When (H3O)CoBr3 in R3c is calculated with DFT-r2SCAN, the E_form is -0.70 eV/atom. When Cu3NbSe3S in R3m is calculated with DFT-r2SCAN, the E_form is -0.64 eV/atom. When K2FeSiO4 in I-4 is calculated with r²SCAN+U, the E_form is -2.31 eV/atom. Experiment gives AuSn (P63/mmc) a formation enthalpy of -30.5 kJ/mol (at 273 K, by metal solution calorimetry). We ran r²SCAN+rVV10 on delta-AuSn in P63/mmc and found that its E_form is -0.14 eV/atom. When Ni2CdB2 in Cmmm is calculated with DFT-r2SCAN, the E_form is -0.09 eV/atom. When Ba2TbO3I in P4/nmm is calculated with r²SCAN+rVV10, the E_form is -3.10 eV/atom. We ran DFT-PBE on Fe3ZnC in Pm-3m and found that its E_form is 0.00 eV/atom. We ran r²SCAN+U+rVV10 on SrCrCl4 in I4/mcm and found that its E_form is -2.08 eV/atom.